According to HSEsol, wurtz-stannite GaCd2AgS4 has a theoretical VBM–CBM gap of 2.16 eV. Experimentally, it has an optical gap of 2.15 eV (orthorhombic, 300 K).
At the B3LYP level, barium copper sulfur fluoride (space group P4/nmm, No. 129) (on the r2SCAN structure) shows a theoretical VBM–CBM gap of 3.18 eV. Experimentally, it has a band gap of 3.2 eV (298 K, bulk sample, undoped).
At the G0W0 from r2SCAN level, tetraindium tritelluride (space group Pnnm, No. 58) (on the r2SCAN+rVV10 structure) shows a theoretical VBM–CBM gap of 0.57 eV. Experiment gives it a band gap of 0.48 eV.
At the r2SCANh level, BSb (space group F-43m) shows a theoretical VBM–CBM gap of 1.28 eV.
According to G0W0 from r2SCAN+U, pyrite-type manganese diselenide (on the r2SCAN structure) has a theoretical VBM–CBM gap of 1.90 eV.
According to PBE0, Sr4V2O4(Se2O5)(SeO3)4 (space group Fdd2) has a theoretical VBM–CBM gap of 5.01 eV. As measured, it has a band gap of 2.66 eV (powder, UV-vis diffuse reflectance).
At the PBE0 level, Tl6SI4 (space group P4/mnc) (on the r2SCAN+rVV10 structure) shows a theoretical VBM–CBM gap of 2.62 eV. As measured, it has a band gap of 2.04 eV (direct).
At the r2SCAN-L level, aluminum bromide (space group P2_1/c, No. 14) shows a theoretical VBM–CBM gap of 4.41 eV.